DFT results

[hybrid DFT (HSE06)] monoclinic Ag3BiTe4 (space group C2/m, #12) (remark: doubtful: it includes the strain energy of another functional's geometry): energy of formation = -0.09 eV per atom
[DFT-PBEsol] orthorhombic TaPt3 (space group Fmmm, #69): volume = 15.4 Å³ per atom [measured: TaPt3 (Pmmn): volume = 15.39 Å³/atom (diffraction)]
[r2SCAN+D3(BJ)] ZrSiO4 (space group I41/amd), +4.5% biaxial strain in the (110) plane (remark: without LO-TO splitting): top optical phonon = 952 cm⁻¹ [measured: unstrained ZrSiO4 (zircon, tetragonal, I41/amd): highest zone-centre phonon = 1008 cm⁻¹ (Raman spectroscopy)]
[SCAN+rVV10] orthorhombic BeCd2O3 (space group Imm2, #44): energy of formation = -1.70 eV per atom